HSE06 run on Rb4S3 (Pmmm, orthorhombic) finished: computed smallest direct band-gap energy E_g,dir = 2.65 eV
r²SCAN+rVV10 run on ZrTiCl6 (C2, monoclinic) finished: computed smallest direct band-gap energy E_g,dir = 0.76 eV
HSE06 run on RbK3Pt2Te4 (Pmm2, orthorhombic) finished: computed smallest direct band-gap energy E_g,dir = 2.14 eV
r2SCAN run on NaAlSe2 (I4/mcm) finished: computed smallest direct band-gap energy E_g,dir = 3.28 eV
HSE06 run on wurtzite magnesium telluride (P6_3mc, hexagonal) finished: computed smallest direct band-gap energy E_g,dir = 3.38 eV [experimental value: band gap = 3.49 eV (β, wurtzite, direct)]
r²SCAN+U run on bismuth ferrite (R3m, rhombohedral) finished: computed smallest direct band-gap energy E_g,dir = 2.69 eV
HSE06 run on lithium peroxide (P4_2/mnm, tetragonal) finished: computed smallest direct band-gap energy E_g,dir = 5.82 eV [experimental value: Li2O2 (P63/mmc): optical gap = 3.0 eV (powder, 295 K, UV/Vis diffuse reflectance)]
HSE06 run on beryllium molybdate (P3_121, trigonal) finished: computed smallest direct band-gap energy E_g,dir = 5.64 eV
HSE06 run on PtSeS (P3m1, trigonal) finished: computed smallest direct band-gap energy E_g,dir = 1.16 eV
HSE06 run on RbAg5S3 (P4/nbm, tetragonal) finished: computed smallest direct band-gap energy E_g,dir = 0.51 eV
r²SCANh run on BaAl4S7 (Fmm2) finished: computed smallest direct band-gap energy E_g,dir = 3.67 eV, ρ_calc = 2.87 g/cm³, formation energy with respect to competing phases = 19 meV/atom
HSE06 run on CsKCaSi4 (P2_1/m, monoclinic) finished: computed smallest direct band-gap energy E_g,dir = 2.20 eV